revPBE gives InMnNi2 (Fm-3m) a formation energy of -0.10 eV atom⁻¹. As measured, it has a formation enthalpy of -98 kJ/mol (give or take 0.021, by direct reaction calorimetry).
AM05 gives Sc5Si3 (P6_3/mcm) a formation energy of -0.81 eV atom⁻¹. Measurements on it find a formation enthalpy of -719.1 kJ/mol (solute-solvent drop calorimetry at 1473 K).
PBEsol predicts that Ruddlesden-Popper strontium orthotitanate has a formation energy of -3.15 eV atom⁻¹. In the lab, it shows a formation enthalpy of -2288 kJ/mol (298 K, Kubaschewski's thermochemical tables).
PBE predicts that Ag2RbS4Sb (P3_221) has a formation energy of -0.40 eV atom⁻¹.
r2SCAN+D4 gives wulfenite (lead(II) molybdate) (I4_1/a) (remark: the highest polar mode's) a ν_TO(Γ) of 768 1/cm.
HSEsol predicts that inverse spinel copper(II) ferrite (Imma) (remark: of the electrons alone, at long wavelengths) has a refractive index (RI) of 2.37 and a refractive index anisotropy (Δn) of 0.172.
r2SCAN+D3 predicts that La2S5Zr (Pnma) has a unit-cell parameter a of 11.487 angstrom, a lattice parameter b of 8.213 angstrom and a unit-cell edge length c of 7.391 angstrom. When it is measured, a = 11.478, b = 8.201, c = 7.38 Å (100 K, diffraction, on the paper's own axes).
QSGW with the vertex predicts that chalcopyrite cadmium tin arsenide (structure from HSE06 relaxation) has a computed lowest direct bandgap of 0.26 eV. When CdSnAs2 (I-42d) is measured, the band gap is 0.26 eV.
vdW-DF2 predicts that B3Ba5FO9 (Pnma) has a unit-cell parameter a of 7.752 angstrom, a lattice parameter b of 15.283 angstrom and a unit-cell edge length c of 10.502 angstrom. In experiments on it, a = 7.608, b = 14.83, c = 10.287 Å (orthorhombic, Sr5(BO3)3F type, Pnma setting, X-ray diffraction, on the paper's own axes).
G₀W₀@r2SCAN gives P2S6Sn (R3) (r2SCAN+rVV10 optimized structure) a computed lowest direct bandgap of 2.70 eV.
PBEsol gives In4Se3 (Pnnm) a formation energy of -0.40 eV atom⁻¹.
HSE06+D3 predicts that B2 YRh (Pm-3m) has a unit-cell parameter a of 3.351 angstrom. Experiment gives YRh (Pm-3m) a = 3.407 Å (diffraction).